DFT results

| crystal | space group | case | functional | remark | result | observed |
|---|---|---|---|---|---|---|
| Pr2O2Te | I4/mmm | - | DFT-HSE06 | 4f levels left out | calculated band gap 2.4 eV | band gap = 2.6 eV (powder, diffuse reflectance) |
| Cu5Au4Al | P-1 | (10-2) surface | DFT-r2SCAN | - | work function 4.9 eV | - |
| Au4Se5S | Pmmn | - | DFT-r2SCAN | - | net moment 0.0 μB per atom | - |
| zinc pyroarsenate (Zn2As2O7) | C2/c | - | DFT-r2SCAN | - | lattice thermal conductivity in its best direction at 300 K by the Boltzmann equation in r2SCAN 3.05 W/(m K) | - |
| double perovskite Sr2LuBiO6 | - | (11-3) surface | DFT-r2SCAN | - | surface energy 1.3 J/m² | - |
| Na2Nb4O11 | R-3c | - | r2SCANh | - | electronic permittivity 5.20; lowest optical vibration at Γ -103 cm⁻¹; highest vibration at Γ, with the longitudinal shift 889 cm⁻¹ | - |
| AgMg2InTe4 | I-42m | - | DFT-r2SCAN | - | bulk modulus 39 GPa | - |
| ErNi4P2 | P42/mnm | - | phonons alone in PBEsol, at 300 K | - | mean free path of electrons at 300 K 4.5 nm | - |
| Ba4Hf3O10 | I4/mmm | - | PBE0 | without LO-TO splitting | top optical phonon 716 cm⁻¹ | - |
| CuHg2GaSe4 | I-42m | - | r2SCAN+rVV10 | - | bulk modulus 61 GPa | - |
| YMg4Pd | Cmcm | (010) surface | DFT-r2SCAN | - | surface energy 0.9 J/m² | - |
| Sc2V3O8 | Cmc21 | - | DFT-r2SCAN | - | energy of formation -3.1 eV per atom | - |
| AgMg2GaTe4 | I-42m | - | r2SCAN+rVV10, for one domain at 0 K | - | size of the longitudinal piezoelectric coefficient d along c 0.0 pC/N | - |
| Er4Pd7Ga6 | Im-3m | - | DFT-r2SCAN | - | volume 18 Å³ per atom | - |
| Mg2Ge2Sb3P | C2 | - | DFT-r2SCAN | - | density 4.27 g/cm³; energy above competing phases 125 meV/atom; cohesive energy 2.96 eV/atom | - |
| InGa2N3 | Cmc21 | - | DFT-HSE06 | - | calculated least direct gap 2.19 eV; density 6.52 g/cm³; energy above competing phases 38 meV/atom | - |